| crystal | symmetry | measured | theory | result |
|---|---|---|---|---|
| L12 FeNi$_{3}$ | - | C11 246 GPa (298 K), C12 153.8 GPa (rectangular parallelepiped resonance) | HSE06+D3 | isotropic shear modulus 109 GPa; Young's modulus (isotropic average) 277 GPa; aggregate Poisson's ratio 0.269; elastic stiffness coefficient c$_{11}$ 280 GPa; elastic stiffness coefficient c$_{12}$ 160 GPa; elastic stiffness coefficient c$_{13}$ 160 GPa |
| tetragonal dimolybdenum nitride | - | Mo2N (fcc, Fm-3m): Young's modulus 401 GPa (film, nanoindentation) | rVV10 | isotropic shear modulus 82.4 GPa; Young's modulus (isotropic average) 225 GPa; aggregate Poisson's ratio 0.369; elastic stiffness coefficient c$_{11}$ 510 GPa; elastic stiffness coefficient c$_{12}$ 138 GPa; elastic stiffness coefficient c$_{13}$ 230 GPa |
| cubic perovskite KMnF3 | Pm-3m | shear modulus 32.5 GPa (VRH average of elastic constants of Aleksandrov et al.), Poisson's ratio 0.294 (perovskite, single crystal, 298 K, Hill average of single-crystal constants, ultrasonic pulse), C11 114.6 GPa (cubic, single crystal, Brillouin scattering), C12 39.7 GPa (perovskite, 293 K, sound velocity) | vdW-DF2 | isotropic shear modulus 26.9 GPa; Young's modulus (isotropic average) 70.3 GPa; aggregate Poisson's ratio 0.308; elastic stiffness coefficient c$_{11}$ 104 GPa; elastic stiffness coefficient c$_{12}$ 39.6 GPa; elastic stiffness coefficient c$_{13}$ 39.6 GPa |
| kosmochlor (CrNaO$_{6}$Si$_{2}$) | - | - | r²SCAN | isotropic shear modulus 80.5 GPa; aggregate Poisson's ratio 0.248; elastic stiffness coefficient c$_{11}$ 233 GPa; elastic stiffness coefficient c$_{12}$ 92.9 GPa; elastic stiffness coefficient c$_{13}$ 60.5 GPa; elastic stiffness coefficient c$_{33}$ 304 GPa |
| scheelite-type zirconium germanate | - | - | optB88-vdW | isotropic shear modulus 89.7 GPa; Young's modulus (isotropic average) 236 GPa; aggregate Poisson's ratio 0.315; elastic stiffness coefficient c$_{11}$ 390 GPa; elastic stiffness coefficient c$_{12}$ 167 GPa; elastic stiffness coefficient c$_{13}$ 130 GPa |
| cesium silver bismuth chloride double perovskite | - | C11 42.8 GPa (single crystal, 293 K, Brillouin light scattering), C12 21.2 GPa (single crystal, 293 K, Brillouin light scattering) | optB86b-vdW | isotropic shear modulus 10.8 GPa; Young's modulus (isotropic average) 28.9 GPa; aggregate Poisson's ratio 0.338; elastic stiffness coefficient c$_{11}$ 49.9 GPa; elastic stiffness coefficient c$_{12}$ 19.7 GPa; elastic stiffness coefficient c$_{13}$ 19.7 GPa |
| rock-salt AgCl | Fm-3m | shear modulus 8.1 GPa (rock salt, 300 K, Hill average of single-crystal constants, ultrasonic pulse), Young's modulus 20 GPa, Poisson's ratio 0.4 (face centered cubic), C11 58.6 GPa (295 K), C12 36.1 GPa (cubic, single crystal, 298 K) | vdW-DF-cx | isotropic shear modulus 7.36 GPa; Young's modulus (isotropic average) 21.1 GPa; aggregate Poisson's ratio 0.434; elastic stiffness coefficient c$_{11}$ 77.2 GPa; elastic stiffness coefficient c$_{12}$ 41.6 GPa; elastic stiffness coefficient c$_{13}$ 41.6 GPa |
| malayaite (CaO$_{5}$SiSn) | - | - | BLYP | isotropic shear modulus 52.7 GPa; Young's modulus (isotropic average) 135 GPa; aggregate Poisson's ratio 0.280; elastic stiffness coefficient c$_{11}$ 136 GPa; elastic stiffness coefficient c$_{12}$ 62.5 GPa; elastic stiffness coefficient c$_{13}$ 52.3 GPa |
| boron carbide | Cm, monoclinic | B4C (R-3m): shear modulus 190 GPa (300 K), Young's modulus 448 GPa (ceramic, hot pressed), Poisson's ratio 0.188 (ceramic, hot pressed, 0.8% voids) | r2SCAN0 | isotropic shear modulus 223 GPa; Young's modulus (isotropic average) 518 GPa; aggregate Poisson's ratio 0.163 |
| Be2SiO4 | R-3 | shear modulus 98.9 GPa (phenacite, single crystal, 298 K, isotropic average), C11 341.9 GPa (phenacite, single crystal, 298 K), C12 148 GPa (phenacite, single crystal, 298 K), C13 136 GPa (phenacite, single crystal, 298 K) | AM05 | isotropic shear modulus 94.9 GPa; Young's modulus (isotropic average) 242 GPa; aggregate Poisson's ratio 0.274; elastic stiffness coefficient c$_{11}$ 309 GPa; elastic stiffness coefficient c$_{12}$ 132 GPa; elastic stiffness coefficient c$_{13}$ 86.4 GPa |
| hexagonal gallium(II) sulfide | - | C11 155 GPa (β, neutron scattering), C12 33.4 GPa (Brillouin scattering by Polian et al.), C13 15 GPa (β, single crystal, Brillouin scattering) | OFR2 | isotropic shear modulus 17.7 GPa; Young's modulus (isotropic average) 43.1 GPa; aggregate Poisson's ratio 0.222; elastic stiffness coefficient c$_{11}$ 115 GPa; elastic stiffness coefficient c$_{12}$ 29.5 GPa; elastic stiffness coefficient c$_{13}$ 6.0 GPa |
| cyanospinel potassium tetracyanocadmate | - | - | GGA-PBEsol | isotropic shear modulus 3.43 GPa; Young's modulus (isotropic average) 9.58 GPa; aggregate Poisson's ratio 0.399; elastic stiffness coefficient c$_{11}$ 21.6 GPa; elastic stiffness coefficient c$_{12}$ 12.9 GPa; elastic stiffness coefficient c$_{13}$ 12.9 GPa |